First-principles data

1. coesite (SiO2) [C2/c], -4.5% biaxial strain in the (001) plane: non-SCC DFTB (tight binding) (remark: without LO-TO splitting) highest Γ-point phonon frequency 1342 cm^-1; vs observed: unstrained SiO2 (P42/mnm): highest zone-centre phonon = 966.2 cm⁻¹ (Raman)
2. ε-indium monoselenide [P-6m2]: SevenNet-l3i5+D3(BJ) (machine-learned potential) (remark: without LO-TO splitting) highest Γ-point phonon frequency 213 cm^-1; vs observed: highest zone-centre phonon = 226 cm⁻¹ (Raman scattering)
3. Ge<sub>3</sub>C [P6<sub>3</sub>mc]: PET-OMat-S (machine-learned potential) (remark: without LO-TO splitting) highest Γ-point phonon frequency 594 cm^-1
4. WMoO4 [P-6m2]: PBE+D3(BJ) (remark: without LO-TO splitting) highest Γ-point phonon frequency 722 cm^-1
5. ordered Mg<sub>0.5</sub>Zn<sub>0.5</sub>O [P3m1], -1% biaxial strain parallel to (0001): PBEsol+D3 (remark: without LO-TO splitting) highest Γ-point phonon frequency 562 cm^-1
6. hcp hafnium, -0.75% biaxial strain parallel to (10-10): PBE (remark: without LO-TO splitting) highest Γ-point phonon frequency 101 cm^-1
7. MnNiLa<sub>2</sub>S<sub>6</sub> [Fm-3m]: MACE-MPA-0 (machine-learned potential) (remark: without LO-TO splitting) highest Γ-point phonon frequency 356 cm^-1
8. CuPt-ordered GaP<sub>0.5</sub>As<sub>0.5</sub>: PBE (remark: without LO-TO splitting) highest Γ-point phonon frequency 338 cm^-1
9. Mg<sub>3</sub>SiSe [P3m1]: MACE-MPA-0 (machine-learned potential) (remark: without LO-TO splitting) highest Γ-point phonon frequency 331 cm^-1
10. TiCu [P-6m2], -1.6% biaxial strain in the (0001) plane: EAM (force field) (remark: doubtful: it relaxed to a cell whose proportions differ from the given one's by over 8%; without LO-TO splitting) highest Γ-point phonon frequency 284 cm^-1
11. Ni<sub>3</sub>Zr<sub>3</sub>Sb<sub>4</sub> [I-43d], at 7.5 GPa: PBEsol (remark: without LO-TO splitting) highest Γ-point phonon frequency 304 cm^-1
12. Sb2SeTe2, sheet: LDA (remark: without LO-TO splitting) highest Γ-point phonon frequency 192 cm^-1
13. rock-salt indium antimonide [Fm-3m]: LDA (remark: without LO-TO splitting) highest Γ-point phonon frequency 110 cm^-1; vs observed: InSb (F-43m): highest zone-centre phonon = 184.8 cm⁻¹
14. AlNbC<sub>2</sub> [P3m1]: PET-OMat-S (machine-learned potential) (remark: doubtful; without LO-TO splitting) highest Γ-point phonon frequency 670 cm^-1
15. Sr4PdO6 [R-3c], on the lattice of Ca4PdO6: PBE (remark: without LO-TO splitting) highest Γ-point phonon frequency 593 cm^-1
16. HfN (hafnium nitride) [P6<sub>3</sub>/mmc]: PET-OMat-S (machine-learned potential) (remark: without LO-TO splitting) highest Γ-point phonon frequency 632 cm^-1